Computed values

4H-SiC [P6$_{3}$mc] ((0001) in-plane biaxial strain of +1.6%) was studied in DFT (PBEsol), where its V/N equals 10.6 Å3/atom. As measured, unstrained SiC (R3m) has a volume of 10.36 Å³/atom (diffraction). hexagonal WO$_{3}$ [P6/mmm] was studied in DFT (PBE), where its V/N equals 15.1 Å3/atom. Measurements on it find a volume of 14.99 Å³/atom (diffraction). Within DFT (PBEsol), LaBi2ScO6 [R3] (remark: doubtful: it includes the strain energy of another functional's geometry) is found to have a formation energy per atom of -2.24 eV/atom. BaPbAsI [Pmm2] was studied in AM05 (remark: doubtful: it relaxed to a cell whose proportions differ from the given one's by over 8%), where its lowest zone-center optical phonon frequency (negative if imaginary) equals -30.18 cm^-1.